Calculated properties

1. AlB2-type ZrB2 in P6/mmm: LAK isotropic shear modulus 242 GPa, isotropic Young's modulus 543 GPa, Poisson's ratio (polycrystalline average) 0.124, C11 581 GPa, C12 50.7 GPa, C13 116 GPa [lab value: shear modulus = 221.2 GPa, Young's modulus = 490 GPa (ceramic, >95% dense), Poisson's ratio = 0.144 (298 K), C11 = 568 GPa (hexagonal), C12 = 56.9 GPa (single crystal, 300 K), C13 = 120.5 GPa (single crystal, 300 K)]
2. orthorhombic KNb3O8 in Cmcm: BEEF-vdW (remark: without LO-TO splitting) highest optical phonon frequency at Γ 954 1/cm
3. Tl2O3 in Ia-3: r2SCAN meta-GGA ΔHf -0.76 eV per atom [lab value: formation enthalpy = -0.8097 eV/atom (298 K)]
4. tetragonal Tl2Ba2CaCu2O8 in I4/mmm: r2SCAN+D3 (remark: in its own antiferromagnetic order) magnetic moment per atom 0.00 μB/atom
5. orthorhombic CaGeO3 perovskite: PBE0 volume per atom 10.3 Å³/atom [lab value: volume = 10.32 Å³/atom (diffraction)]
6. wurtzite GaN in P63mc: vdW-DF2 isotropic shear modulus 99.8 GPa, isotropic Young's modulus 243 GPa, Poisson's ratio (polycrystalline average) 0.219, C11 291 GPa, C12 87.4 GPa, C13 55.9 GPa [lab value: shear modulus = 123 GPa (isotropic average of measured elastic constants), Young's modulus = 295 GPa (nanoindentation), Poisson's ratio = 0.255 (isotropic average of measured elastic constants), C11 = 390 GPa (298 K), C12 = 145 GPa (298 K), C13 = 106 GPa (wurtzite, single crystal, bulk)]
7. rock salt YbSe in Fm-3m: r2SCAN-L unit-cell edge length a 5.838 Å [lab value: a = 5.66 Å (diffraction)]
8. C15 LaPt2: AM05 magnetic moment per atom 0.00 μB/atom
9. CsCl-type TmCd: SCAN isotropic shear modulus 32.9 GPa, isotropic Young's modulus 85.3 GPa, Poisson's ratio (polycrystalline average) 0.295, C11 91.4 GPa, C12 58.4 GPa, C13 58.4 GPa
10. karrooite (MgTi2O5) in Cmcm: revTPSS volume per atom 11.5 Å³/atom [lab value: volume = 11.37 Å³/atom (diffraction)]
11. rhombohedral YbFe2O4 in R-3m: DFT (PBE) unit-cell edge length a 3.446 Å, lattice parameter c 25.468 Å [lab value: a = 3.455 Å (YbFe2O4 type, single crystal, X-ray diffraction)]
12. monoclinic BaIn2O4 in P2_1/c, r²SCAN-relaxed geometry: evGW0 theoretical energy gap 3.26 eV [lab value: band gap = 2.8 eV (monoclinic, powder, diffuse reflectance)]